Computed values

CsCl-type CaPd by DFT (PBEsol) (remark: without LO-TO splitting) -> top zone-centre optical mode 163 1/cm
antifluorite Mg₂Pb by PET-OMAD-S (machine-learned potential) (remark: without LO-TO splitting) -> top zone-centre optical mode 199 1/cm
TaRuNiAl in P4mm, tetragonal by MACE-MPA-0 (machine-learned potential) (remark: doubtful: it relaxed to a cell whose proportions differ from the given one's by over 8%; without LO-TO splitting) -> top zone-centre optical mode 332 1/cm
CaCN₂ in R3̄m, rhombohedral, +1.5% biaxial strain in the (0001) plane, other dimensions held by DFT (PBEsol) (remark: without LO-TO splitting) -> top zone-centre optical mode 2067 1/cm; vs measured: unstrained CaCN2 (R-3m): highest zone-centre phonon = 2031 cm⁻¹ (powder, IR absorption)
iron pyrite (FeS₂) by PET-OMAD-S (machine-learned potential) (remark: without LO-TO splitting) -> top zone-centre optical mode 428 1/cm; vs measured: highest zone-centre phonon = 430 cm⁻¹ (pyrite, cubic, single crystal, 300 K, micro-Raman)
CsCl-type GaRu by PET-OMAD-S (machine-learned potential) (remark: without LO-TO splitting) -> top zone-centre optical mode 221 1/cm
ordered Ga₀.₅Al₀.₅N in P4/mmm, tetragonal, -3% uniaxial strain along [001] by PET-OMat-S (machine-learned potential) (remark: without LO-TO splitting) -> top zone-centre optical mode 705 1/cm
NaHg₂ in Fd3̄m, cubic, on the lattice of NaAg2 by DFT-LDA (remark: without LO-TO splitting) -> top zone-centre optical mode 245 1/cm